First-principles data

According to PET-OMAD-S (machine-learned potential), Cu1 Rh1 Sc1 Zr1 (space group F-43m, No. 216) (under 6 GPa) has a volume of 16 Å³ per atom. At the EAM (force field) level, Au2 Pt3 (space group P-3m1, No. 164) (under biaxial strain of +1% in the (11-20) plane) shows a volume of 17 Å³ per atom. According to DFT-LDA, Si2 Zr1 (space group Cmcm, No. 63) has a volume of 16 Å³ per atom. Experiment gives it a volume of 16.71 Å³/atom (diffraction). At the DFT (PBEsol) level, Al6 As1 P3 Sb2 (space group P3m1, No. 156) (+1% strain applied along the [0001] axis) shows a volume of 24 Å³ per atom. At the r²SCAN+D3(BJ) level, Se2S (space group C2) (-1.2% biaxial strain in the (010) plane) shows a volume of 26 Å³ per atom. At the DFT (PBEsol) level, Cd1 O2 Zn1 (space group C222, No. 21) shows a volume of 14 Å³ per atom. According to BEEF-vdW, C3 Hf1 Nb1 W1 (space group P3m1, No. 156) has a volume of 14 Å³ per atom. According to r²SCAN+rVV10, Pt2 Ru4 Ta1 W1 (space group I4/mmm, No. 139) has a volume of 14 Å³ per atom. According to PET-OMat-S (machine-learned potential), ferroelectric LiNbO<sub>3</sub> (under biaxial strain of -1% in the (11-20) plane) has a volume of 11 Å³ per atom. As measured, unstrained LiNbO3 (R3c) has a volume of 10.62 Å³/atom (300 K, diffraction). At the GFN1-xTB (tight binding) level, Cr1 Nb6 (space group C2/m, No. 12) shows a volume of 17 Å³ per atom. According to r2SCAN meta-GGA, Cs1 K1 Li2 Se4 Zr1 (space group P2, No. 3) (-1% strain applied along the [100] axis) has a volume of 31 Å³ per atom. At the DFT (PBEsol) level, Ga1 Ge1 Nb2 Sb2 (space group P-4m2, No. 115) shows a volume of 19 Å³ per atom.